Simulation summary

According to HSE, Nb3Co4Zn in No. 166 (on the lattice of Cr3Co4Zn) has a calculated VBM–CBM gap of 0.0 eV.
At the MS0 level, ordered Ta0.25Nb0.75N in No. 8 shows a calculated VBM–CBM gap of 0.6 eV.
According to HSE, δ′-NbN (+0.75% uniaxial strain along [1-100]) has a calculated VBM–CBM gap of 0.0 eV. When unstrained NbN (Fm-3m) is measured, the band gap is 0 eV (a metal, no gap).
At the HSE level, InLa2Zn3Al4 in P-4m2 shows a calculated VBM–CBM gap of 0.0 eV.
According to DFT-LDA, LiScSn2O6 in R3 (-2.4% uniaxial strain along [0001]) has a calculated VBM–CBM gap of 2.9 eV.
At the r²SCAN level, WRuSiGe3 in No. 38 shows a calculated VBM–CBM gap of 0.0 eV.
According to HSE, Ta2Nb3Mn in No. 166 has a calculated VBM–CBM gap of 0.0 eV.
At the HSE level, SrLiBi in I41md shows a calculated VBM–CBM gap of 0.7 eV.
According to HSEsol+SOC, PtPdSi in No. 129 has a calculated VBM–CBM gap of 0.0 eV.
At the HSE level, Ga3PAs2 in I-4m2 (+2.4% biaxial strain in the (001) plane) shows a calculated VBM–CBM gap of 1.4 eV.
At the HSE level, Sr2InSbO6 in No. 12 shows a calculated VBM–CBM gap of 3.6 eV. As measured, Sr2InSbO6 (P21/c) has a band gap of 4.2 eV (powder, diffuse reflectance).
At the GGA-PBEsol level, Y2AlInO6 in Cm (-3% biaxial strain in the (100) plane, other dimensions held) shows a calculated VBM–CBM gap of 3.1 eV.